First-principles data

We ran PBE on Fe3Co2Ni (Cmmm) (+2% biaxial strain in the (001) plane) and found that its volume is 11.5 Å³ per atom.
When Al1 Ga1 N2 (P3m1, no. 156) is calculated with PBEsol, the volume is 10.9 Å³ per atom.
When Cl6 Cs1 K1 Te1 (F-43m, no. 216) (under uniaxial strain of -2% in the [110] direction) is calculated with PBE, the volume is 32.4 Å³ per atom.
When Al4 Ni2 W3 (C222, no. 21) is calculated with EAM (force field), the volume is 16.0 Å³ per atom.
When Mo1 N1 Si1 V1 (R3m, no. 160) (under 1.5 GPa pressure) is calculated with PBEsol, the volume is 11.4 Å³ per atom.
When Ge1 Ni6 Pt2 Si7 (Pm, no. 6) (under 10 GPa pressure) is calculated with PBE, the volume is 12.5 Å³ per atom.
We ran PBE on Co20In3B6 (Fm-3m) and found that its volume is 10.4 Å³ per atom.
When N2 W1 Zr1 (P-3m1, no. 164) is calculated with PET-OMat-S (machine-learned potential), the volume is 11.2 Å³ per atom.
When Al5 Au1 S8 (F-43m, no. 216) is calculated with AM05, the volume is 18.5 Å³ per atom.
We ran PET-OMat-S+D3(BJ) (machine-learned potential) on Ca3 Mn1 O4 (C2/m, no. 12) (biaxial ε∥ = +0.5%, (010) plane) and found that its volume is 13.2 Å³ per atom.
We ran PBE on Co1 Pt1 Si2 (Pmc2_1, no. 26) and found that its volume is 13.5 Å³ per atom.
When Ag1 Lu2 Tl1 (Fm-3m, no. 225) (under 6 GPa pressure) is calculated with r2SCAN, the volume is 22.3 Å³ per atom.
We ran PBE on K1 Nb1 O6 Sr1 W1 (F-43m, no. 216) and found that its volume is 13.0 Å³ per atom.
We ran PBE on Rh2O3 (R-3c) and found that its volume is 10.8 Å³ per atom.
Experimentally, unstrained Bi1 K1 Li6 O6 (R-3m) has a volume of 10.65 Å³/atom (293 K, diffraction). We ran PET-OMAD-S+D3(BJ) (machine-learned potential) on Bi1 K1 Li6 O6 (R-3m, no. 166) (under uniaxial strain of +0.5% in the [1-100] direction) and found that its volume is 10.2 Å³ per atom.
We ran MACE-MPA-0 (machine-learned potential) on Mo1 Si6 W2 (C222, no. 21) (under 16 GPa pressure) and found that its volume is 12.8 Å³ per atom.
As measured, unstrained NiSi (Pnma) has a volume of 12.15 Å³/atom (diffraction). We ran PET-MAD-S 1.6 (machine-learned potential) on B20 NiSi (P2_13, no. 198) (biaxial ε∥ = -1.6%, (001) plane) and found that its volume is 11.2 Å³ per atom.
We ran LDA on Mo1 Se2 Te2 Ti1 (P-6m2, no. 187) and found that its volume is 22.4 Å³ per atom.
As measured, unstrained PdHg (P4/mmm) has a volume of 16.91 Å³/atom (diffraction). We ran PET-OMat-S (machine-learned potential) on potarite (PdHg) (P4/mmm) (+4.5% biaxial strain in the (001) plane) and found that its volume is 18.3 Å³ per atom.
We ran rev-vdW-DF2 on Cd1 O2 Zn1 (P4/mmm, no. 123) (under 1 GPa pressure) and found that its volume is 12.2 Å³ per atom.
When GeSi3 (P3m1) is calculated with PBEsol, the volume is 20.6 Å³ per atom.
When CaMg2 (P63/mmc) is measured, the volume is 28.62 Å³/atom (diffraction). When CaMg2 (I4/mmm) is calculated with PBEsol, the volume is 27.5 Å³ per atom.
We ran PBEsol on As1 Ga1 In1 N1 (R3m, no. 160) and found that its volume is 18.8 Å³ per atom.
As measured, In (I4/mmm) has a volume of 26.02 Å³/atom (diffraction). We ran PET-OMAD-S (machine-learned potential) on In (I4_1/amd, no. 141) and found that its volume is 26.5 Å³ per atom.
When Ba1 Ca1 O6 Zr2 (P4/mmm, no. 123) is calculated with r2SCAN, the volume is 14.4 Å³ per atom.
When PbBi2SnO6 (R3) (-1% biaxial strain in the (10-10) plane) is calculated with MACE-MPA-0 (machine-learned potential), the volume is 16.4 Å³ per atom.
We ran PBE on Al1 C2 Nb1 (P-6m2, no. 187) and found that its volume is 12.4 Å³ per atom.
We ran PBEsol on Ni1 Pd1 Pt2 Si4 (Pm, no. 6) (biaxial ε∥ = +0.75%, (001) plane) and found that its volume is 14.2 Å³ per atom.
We ran PET-OMat-S+D3(BJ) (machine-learned potential) on In2 Se1 Te1 (R3m, no. 160) and found that its volume is 32.1 Å³ per atom.
We ran SevenNet-l3i5+D3(BJ) (machine-learned potential) on Mo1 Se3 Te1 W1 (P3m1, no. 156) and found that its volume is 21.1 Å³ per atom.
We ran PBEsol on Co3 Ge1 Hf1 Si3 Ti1 (Pm, no. 6) and found that its volume is 13.2 Å³ per atom.
In experiments on Ga2 O3 (C2/m), the volume is 10.44 Å³/atom (273 K, diffraction). We ran PET-OMat-S (machine-learned potential) on Ga2 O3 (P-3m1, no. 164) and found that its volume is 11.3 Å³ per atom.